Simulation summary

O12 Sc6 Te1 (R-3, rhombohedral), Sc<sub>i</sub> by DD-RSH-CAM => (3+/1+) charge transition level above the VBM 4.32 eV, (3+/1+) charge transition level below the CBM 2.36 eV
Mg1 O4 Zn3 (Pmn2<sub>1</sub>, orthorhombic), O<sub>i</sub> by HSE06 => (1+/0) charge transition level above the VBM 0.59 eV, (1+/0) charge transition level below the CBM 2.61 eV, (0/2-) charge transition level above the VBM 3.05 eV, (0/2-) charge transition level below the CBM 0.15 eV
corundum alumina, diffusion of interstitial Mo, +3 charge state, unpaired electrons: 3 by HSE06 (remark: 1 of the search's elastic bands or relaxations gave no result, which could hide a lower path) => migration barrier height along [0 0 1] 3.74 eV
Mn(PO4)F (P-1), (10-1) surface, ending in O over PO by r2SCAN+U => occupied surface-state energy relative to the VBM 0.16 eV, half the trace of the surface stress tensor (tensile positive) -0.3 N/m
Pd5AuSi (P4/mmm) by r2SCAN => enthalpy of formation -0.4 eV/atom
tungsten disulfide (WS<sub>2</sub>) (P-6m2, hexagonal), (0001) face, terminated by S over W, from the bulk band edges by r2SCAN+rVV10 => electron affinity χ 4.0 eV; vs measured: WS2 (R3m): electron affinity 3.62 eV (film, 1 layer, inverse photoemission with UPS)
monoclinic zirconia, (Sr<sub>Zr</sub> + Ta<sub>Zr</sub>) complex by r2SCAN => (1-/2-) charge transition level above the VBM 4.18 eV
alpha-quartz silica, (N<sub>O</sub> + N<sub>O</sub>) complex by r2SCAN (remark: the host may rearrange around N_O–N_O(+2)) => (2+/1+) charge transition level above the VBM 0.01 eV
Pd1 Si3 Sr1(001) (I4mm, tetragonal), terminated by Sr over Si and, on the other side, terminated by Pd over 2 Si by r2SCAN => mean surface excess energy per unit area 1.15 J m-2, isotropic part of the mean tensile surface stress 0.5 N/m
Ac2 Cs2 Se6 Zr1 (C2/m, monoclinic), Nb<sub>Zr</sub>, under the most favorable growth conditions for the defect by r2SCAN+rVV10 with HSE06 band edges => defect formation energy at the valence band maximum (q = +1) -0.21 eV, defect formation energy at the valence band maximum (q = 0) 1.22 eV, defect formation energy at the valence band maximum (q = -1) 3.20 eV, defect formation energy at the valence band maximum (q = -2) 5.86 eV
Co3Sn2S2 (R-3m), (0001) surface, ending in half a plane of Sn over S by r2SCAN => electron work function 4.9 eV
2H-silicon carbide, Ti<sub>Si</sub> by HSE06 => emission FWHM at 300 K for hole capture in charge state -1 0.44 eV
Ge1 O6 Se2 (Pa-3, cubic), Vac<sub>O</sub> by r2SCAN with HSE06 band edges => zero-phonon line energy E<sub>ZPL</sub> for capture of an electron by the defect with charge +1 2.59 eV, lattice relaxation energy for electron capture by the +1 charge state 1.08 eV, mean phonon energy E<sub>ph</sub> for capture of an electron by the +1 charge state 60 meV, classical nonradiative multiphonon (NMP) barrier for electron capture in charge state +1 0.53 eV, PL peak position for radiative electron capture by the +1 charge state 1.51 eV, free-to-bound emission linewidth at 300 K (electron capture in charge state +1) 0.66 eV
Be1 Mg1 S2 (I-42d, tetragonal), Al<sub>Be</sub> by DD-RSH-CAM (remark: further charges may be stable) => (1+/1-) charge transition level above the VBM 4.63 eV, (1+/1-) charge transition level below the CBM 0.37 eV
InGeS3 (P-31m), (2-1-15) surface, ending in 0.5 S (out of InGeS3) over Ge0.5S1.5 (out of InGeS3), InGe0.5S1.5 (out of InGeS3), InGeS2.5 (out of InGeS3) and InGeS3 by r2SCAN+rVV10 => occupied surface-state energy relative to the VBM 0.81 eV, half the trace of the surface stress tensor (tensile positive) 0.2 N/m
Ag1 Cu1 In2 Te4(001) (I-4, tetragonal), terminated by a half-occupied layer of Te over CuIn, from the bulk band edges by r2SCAN+rVV10 => electron affinity χ 4.1 eV